Calculated properties

formula & space group & case & method & result & observed \\
\hline
Hf2Mg2YLa3O12 & P1, triclinic & - & r2SCAN & calculated minimum direct energy gap 5.03 eV & - \\
Hg3Cs2Te4 & Pbcn, orthorhombic & - & HSE06 & calculated minimum direct energy gap 1.87 eV & - \\
beta-HfNBr & R-3m, rhombohedral & - & HSEsol & net spin moment 0.00 μB per atom & - \\
K4CO5 & Cc, monoclinic & - & the learned potential PET-MAD, at its own relaxed structure and not DFT's & volume from machine-learning force field relaxation without DFT refinement 18.59 Å³/atom; formation energy after relaxation with a machine-learned potential only -1.595 eV/atom; MLIP hull distance at the MLIP-optimized geometry 37 meV atom⁻¹ & - \\
Re3PS3 & R-3, rhombohedral & - & r2SCAN & average volume per atom 19.0 Å³/atom & - \\
BiK2Cs & F-43m, cubic & - & r²SCAN+rVV10 & formation energy from the elements -0.46 eV/atom & - \\
HfO2 & I4/m & - & HSE06 & calculated band-gap energy 6.30 eV & HfO2 (phase not stated): band gap 6.0 eV (gate dielectric) \\
AgNiF3 & R-3c & - & r²SCAN linear response & linear-response magnon bandwidth W 83 meV; linear-response Curie–Weiss temperature Θ_CW -310 K; spin-wave velocity v_sw from linear-response theory 29.0 km/s & - \\
Re4LaCaSi4C2 & P4/mmm, tetragonal & - & r2SCAN & density ρ 9.52 g/cm³; energy relative to the most stable decomposition products 78 meV atom⁻¹; cohesive energy 6.19 eV/atom; DOS at the Fermi level 0.57 per eV per atom & - \\
NbBe3N3 & P63/mmc, hexagonal & - & r2SCAN & average volume per atom 7.9 Å³/atom & - \\
Bi2Pb2O4Te & C2/m, monoclinic & - & r²SCAN+rVV10 & average volume per atom 20.5 Å³/atom & - \\
CuLaSiS4 & Ama2, orthorhombic & - & r2SCAN & average volume per atom 21.5 Å³/atom & - \\
MnThH3 & P4/mmm, tetragonal & - & r2SCAN & average volume per atom 10.5 Å³/atom & - \\
beta-GaS & P63/mmc, hexagonal & - & r2SCAN & calculated band-gap energy 2.12 eV & band gap 2.5 eV \\
BiSc2 & I4/mmm, tetragonal & - & r2SCAN & largest local moment 0.67 μ_B; saturation magnetisation μ_0M_s 0.26 T; magnitude of the spin polarization at the Fermi level 44 %; energy change from FM to the most stable non-FM ordering 16 meV per magnetic atom & - \\
BaAlO2I & C2221 & - & r²SCAN+rVV10 & modulus of elasticity in shear 25 GPa; tensile modulus 61 GPa & - \\
CrTi3O6 & Ia-3 & - & r²SCAN+U+rVV10 & average volume per atom 10.7 Å³/atom & - \\
SnMnAg2Se4 & I-42m, tetragonal & - & PBE & density ρ 5.31 g/cm³; energy relative to the most stable decomposition products 42 meV atom⁻¹; cohesive energy 3.11 eV/atom; DOS at the Fermi level 0.02 per eV per atom & - \\
Zn6Ir & Cmmm, orthorhombic & - & r2SCAN & average volume per atom 14.8 Å³/atom & - \\
NiLi2H6 & P42/mnm, tetragonal & no spin & r2SCAN & formation energy from the elements -0.15 eV/atom & - \\
Os3ReTh2 & P63/mmc, hexagonal & - & r2SCAN & bulk modulus B 213 GPa & - \\
TlRbSbF5 & Cm, monoclinic & gap: HSE06, wavelength: 589, thickness: 500 & r²SCAN+rVV10 with independent particles and HSE06's gap, at 589 nm & sub-direct-gap refractive index n(589 nm) 1.76; double refraction at 589 nm (if that is longer than the direct-gap wavelength) 0.052 & - \\
CdRuSc2 & P4/mmm, tetragonal & - & r2SCAN & density ρ 6.57 g/cm³; cohesive energy 4.40 eV/atom; DOS at the Fermi level 0.52 per eV per atom & - \\
LiGaS2 & Pna21 & - & DD-r²SCANH with spin-orbit coupling & calculated band-gap energy 5.05 eV & band gap 4.15 eV (orthorhombic Pna21, single crystal, optical absorption) \\